First-principles data

[r²SCAN+D4] orthorhombic MgZnSiO4 [No. 74]: calculated largest gap near EF = 3.565 eV, calculated energy of the lowest unoccupied state relative to the highest occupied state = 3.565 eV
[HSE03] ZrSn2S6, P substituting for S (next to 1 Sn and 2 Zr) in a sheet, 8.33% P: calculated largest gap near EF = 1.028 eV, calculated energy of the lowest unoccupied state relative to the highest occupied state = 1.028 eV, total magnetization of the cell = 1 μB, maximum site-projected spin moment = 0.305 μB
[r2SCAN meta-GGA] orthorhombic Na2PbO2 (sodium lead oxide) [No. 19], neutral missing oxygen atom (VO) (next to 5 Na and 1 Pb), 40-atom simulation cell: calculated largest gap near EF = 1.356 eV, calculated energy of the lowest unoccupied state relative to the highest occupied state = 1.168 eV
[PBEsol0] monoclinic ScInSi2O7 [No. 5]: calculated largest gap near EF = 6.163 eV, calculated energy of the lowest unoccupied state relative to the highest occupied state = 6.163 eV
[PBE0@PBE] tetragonal MgZnCl4 (magnesium zinc chloride) [No. 115]: calculated largest gap near EF = 6.444 eV, calculated energy of the lowest unoccupied state relative to the highest occupied state = 6.444 eV
[r2SCAN meta-GGA] Sb4AsTe4Br, substitutional magnesium on the antimony site (MgSb) (site 4 of 4) in a sheet, doped with 25% magnesium: calculated largest gap near EF = 0.805 eV, calculated energy of the lowest unoccupied state relative to the highest occupied state = 0.000 eV
[rSCAN] monoclinic GaAl2N3 (gallium aluminum nitride) [No. 8], substitutional phosphorus on the nitrogen site (PN) (site 1 of 6), on 1 of 18 sublattice sites: calculated largest gap near EF = 2.755 eV, calculated energy of the lowest unoccupied state relative to the highest occupied state = 2.755 eV; vs experiment: GaAl2N3 (alloy, P63mc): band gap 4.87 eV (film, optical transmittance and reflectance)
[PBE0@PBE] beta-Sn3N4 [P63/m]: calculated largest gap near EF = 1.994 eV, calculated energy of the lowest unoccupied state relative to the highest occupied state = 1.994 eV; vs experiment: Sn3N4 (γ, spinel, Fd-3m): band gap 1.6 eV (direct, approximate)
[DFT-LDA] rhombohedral In2GaAlO6 (indium gallium aluminum oxide) [No. 146], neutral indium on the aluminum site (InAl), 40-atom simulation cell: calculated largest gap near EF = 1.649 eV, calculated energy of the lowest unoccupied state relative to the highest occupied state = 1.649 eV
[GGA-PBEsol] rhombohedral Ba2CuO2Cl [No. 166], substitutional cadmium on the copper site (CdCu), on 1 of 4 sublattice sites: calculated largest gap near EF = 1.289 eV, calculated energy of the lowest unoccupied state relative to the highest occupied state = 0.000 eV
[HSE06@PBE] Ge3N4 [P31c], C substituting for N (site 3 of 4), 1 in 16: calculated largest gap near EF = 1.964 eV, calculated energy of the lowest unoccupied state relative to the highest occupied state = 1.964 eV, total magnetization of the cell = 1 μB, maximum site-projected spin moment = 0.249 μB
[HSE06 hybrid DFT] trigonal CdZn5O6 (cadmium zinc oxide) [No. 156]: calculated largest gap near EF = 1.720 eV, calculated energy of the lowest unoccupied state relative to the highest occupied state = 1.720 eV
[r2SCAN meta-GGA] orthorhombic Ge2SSe [No. 31], substitutional chlorine on the sulfur site (ClS), doped with 12.5% chlorine: calculated largest gap near EF = 0.710 eV, calculated energy of the lowest unoccupied state relative to the highest occupied state = 0.000 eV; vs experiment: undoped Ge2SSe (alloy, Pnma): band gap 1.38 eV (polarised absorption and photoreflectance)
[HSE03] InAl5N6 [R3], neutral Al vacancy (site 2 of 3), 24-atom cell: calculated largest gap near EF = 1.592 eV, calculated energy of the lowest unoccupied state relative to the highest occupied state = 0.641 eV, total magnetization of the cell = 3 μB, maximum site-projected spin moment = 0.572 μB
[GGA-PBEsol] orthorhombic HfWO5 (hafnium tungsten oxide) [No. 51], substitutional niobium on the tungsten site (NbW), on 1 of 4 sublattice sites: calculated largest gap near EF = 0.623 eV, calculated energy of the lowest unoccupied state relative to the highest occupied state = 0.000 eV
[RPBE] rhombohedral CdSc2O4 (cadmium scandium oxide) [No. 160], substitutional indium on the cadmium site (InCd) (4-fold site), on 1 of 4 sublattice sites: calculated largest gap near EF = 2.757 eV, calculated energy of the lowest unoccupied state relative to the highest occupied state = 0.000 eV